BaMg4O5 [C2/m]; r2SCAN meta-GGA; mean atomic volume: 12.3 Å3/atom
trigonal Ba2 Mg1 O3 [P-3m1]; DFT (PBEsol); m$_h$* (harmonic average over directions): 1.025 m₀
cubic C1 Hf3 Mg1 [Pm-3m]; r²SCAN+SOC; calculated energy band gap: 0.00 eV
rhombohedral Pd3 Y2 Zn1 [R-3m]; PET-OMat-S (machine-learned potential); formation enthalpy: -0.78 eV/atom
tetragonal Cu2 Mo1 Ni1 [P4mm]; DFT-LDA (remark: without LO-TO splitting); highest-frequency Γ mode without LO–TO splitting: 296 cm^-1
monoclinic Al2 In1 N4 Sc1 [C2/m]; r2SCAN meta-GGA (remark: doubtful: two programs disagree under PBEsol); m$_h$* (harmonic average over directions): 0.577 m₀
CuAl4 [P-6m2]; rSCAN; DOS near E$_F$ (about ±0.2 eV): 0.389 states/eV per atom
wurtzite beryllium selenide; PET-OMat-S+D3(BJ) (machine-learned potential); mean κ$_{lat}$ (T = 300 K): 101.1 W m-1 K-1; κ$_L$ (⊥ c, 300 K): 103.5 W m-1 K-1; lattice contribution to the c-axis thermal conductivity at 300 K: 96.39 W m-1 K-1; direction-averaged lattice contribution to the thermal conductivity at 300 K with every element isotopically pure: 240.9 W m-1 K-1
Au4Si [I-42m]; r2SCAN meta-GGA (remark: without LO-TO splitting); highest-frequency Γ mode without LO–TO splitting: 314 cm^-1
rhombohedral As1 Ga5 Sb4 [R3m]; PET-OMAD-S (machine-learned potential); mean atomic volume: 27.3 Å3/atom
monoclinic Ba3 S6 Sn1 Sr2 [C2]; MACE-MPA-0 (machine-learned potential); formation enthalpy: -1.80 eV/atom
rhombohedral Ga1 Te1 Y2 [R-3m]; vdW-DF3-opt1; formation enthalpy: -1.02 eV/atom
tetragonal Hf1 In1 Ti1 Zn1 [P4mm], +1.2% equibiaxial strain in (001); HSE06 hybrid DFT; calculated energy band gap: 0.00 eV
Ta2NbV2 [Amm2]; DFT-LDA; DOS near E$_F$ (about ±0.4 eV): 1.506 states/eV per atom
cubic Cd4 Pd1 Sr1 [F-43m]; WC; calculated energy band gap: 0.00 eV
hexagonal At3 Ca1 Cs1 [P6$_3$/mmc]; r²SCAN+D3(BJ)-ATM; m$_h$* (harmonic average over directions): 0.839 m₀
NaAlS2 [R-3m]; B1WC; calculated direct band gap: 2.101 eV
tetragonal B1 La1 Pt1 Rh2 [P4/mmm]; DFT (PBEsol); lowest Γ-point phonon frequency excluding acoustic modes (imaginary reported as negative): 65.86 cm^-1
tetragonal Ga1 Mo1 W1 [I4mm]; PET-OMat-S (machine-learned potential); single-crystal elastic constant C44: 90.17 GPa; Poisson's ratio ν$_H$ in the Hill approximation: 0.313; longitudinal acoustic velocity (polycrystalline average): 5.014 km s⁻¹; v$_t$ (polycrystal): 2.618 km s⁻¹; Debye temperature from elastic constants: 348.6 K
trigonal Al1 Ga3 N4 [P3m1], +2.4% equibiaxial strain in (0001), other strain components zero; DD-r²SCANH; calculated direct band gap: 3.721 eV [measured: Al1 Ga3 N4 (alloy, P63mc): band gap 3.95 eV (film, 106 nm, 300 K, spectroscopic ellipsometry)]
Ti6O [P-31m], +3.6% uniaxial strain along [0001]; PET-OMat-S (machine-learned potential); mean atomic volume: 15.6 Å3/atom [measured: unstrained Ti6O (P-31m): volume 15.43 Å³/atom (diffraction)]
Gd3AlO [P-4m2]; r2SCAN meta-GGA; calculated energy band gap: 0.00 eV
monoclinic Al1 Ga1 N4 Sc2 [C2/m]; DFT-LDA (remark: doubtful); conduction-band effective mass: 0.44 m₀
zinc-blende ZnS [F-43m], uniaxial strain ε = -2% along [001]; r²SCANh; calculated direct band gap: 3.342 eV [measured: unstrained ZnS (zinc blende, F-43m): band gap 3.68 eV (direct, bulk)]
tetragonal Co1 Ni1 Pt4 [P4/mmm], uniaxial strain ε = +0.75% along [100]; DFT-LDA; DOS near E$_F$ (about ±0.2 eV): 1.413 states/eV per atom; spin polarization P close to the Fermi level: -30.96 %; largest local magnetic moment (spin contribution): 1.858 μ_B
SrYO4 [Cm]; MACE-MPA-0 (machine-learned potential) (remark: without LO-TO splitting); highest-frequency Γ mode without LO–TO splitting: 875 cm^-1
orthorhombic GaO (gallium(II) oxide) [Imm2]; PET-OMAD-S (machine-learned potential); mean atomic volume: 15.4 Å3/atom
tetragonal As2 Hg1 Sn1 [I-42d]; r²SCAN+rVV10; formation enthalpy: -0.03 eV/atom
tetragonal Au1 In1 Sc2 [P4/mmm], under 1 GPa pressure; HSE03 (remark: doubtful); ⟨v$_F$⟩: 5.577 10⁵ m/s
tetragonal Mo1 P2 Si2 Ta1 [P4mm]; BEEF-vdW; mean atomic volume: 14.8 Å3/atom
Mg3Zn2Se2Te3 [Imm2]; HSE06 hybrid DFT; conduction-band effective mass: 0.18 m₀
orthorhombic S1 Se2 Te1 Zn4 [Pmm2], strained +2.4% in shear between [100] and [010]; r2SCAN meta-GGA; lowest Γ-point phonon frequency excluding acoustic modes (imaginary reported as negative): 53.24 cm^-1